compound	symmetry	system	lab value	functional	remark	result
VS	Cmcm, No. 63	-	VS (P63/mmc): volume 14.21 Å³/atom (diffraction)	DFT (PBEsol)	-	volume per atom 13 A^3/atom
NbSeS	P-3m1	P-3m1 order with 25% unlike pairs	-	rev-vdW-DF2	-	D(E) averaged from about 0.4 eV below to about 0.4 eV above EF 0.537 states/eV per atom
C7Cl9N	Fdd2	-	-	r2SCAN+D3(BJ)	-	crystal density 1.973 g cm⁻³; mean nearest-neighbor separation 1.590 Å; a-axis length 17.12 Å; unit-cell edge length b 18.15 Å; lattice constant c 9.037 Å; avg. 1NN shell distance (Cl site) 1.756 Å
Fe5Co2Ni	I4/mmm	-	-	EAM (force field)	-	G_Hill 65.30 GPa; polycrystalline Young's modulus (Hill) 173.7 GPa; elastic stiffness coefficient c11 204.3 GPa; elastic stiffness coefficient c12 153.1 GPa; elastic stiffness coefficient c13 153.1 GPa; elastic stiffness coefficient c33 204.5 GPa
perovskite TlMnF3	-	-	-	B3PW91	-	net magnetization 0.0 μB per atom
AgGe2P3	Cc	-	-	revM11	doubtful	calculated Eg (direct) 4.603 eV
Hf4ZnGaN2	P-6m2	+3% uniaxial strain along [11-20], other dimensions held	-	DFT (r2SCAN)	-	D(E) averaged from about 0.2 eV below to about 0.2 eV above EF 0.299 states/eV per atom; E(ε) − E(0) 12.29 meV per atom; longitudinal stress in uniaxial tension (+) or compression (−) 8.336 GPa
rhombohedral BiAlO3	R3c	-0.5% biaxial strain in the (11-20) plane	-	DFT (PBEsol)	-	volume per atom 11 A^3/atom
hexagonal TiB2	-	-	-	hybrid DFT (HSE06)	-	D(E) averaged from about 0.2 eV below to about 0.2 eV above EF 0.116 states/eV per atom
CdMnTe2	Cm	+2% biaxial strain in the (001) plane, other dimensions held	-	DFT (PBEsol)	-	net magnetization 0.0 μB per atom
Co2InAg3Al4	Amm2	-	-	DFT (r2SCAN)	-	volume per atom 15 A^3/atom
Ag2SnSe3	Cmc21, No. 36	(001) in-plane biaxial strain of -4.5%	-	DFT (PBEsol)	-	volume per atom 26 A^3/atom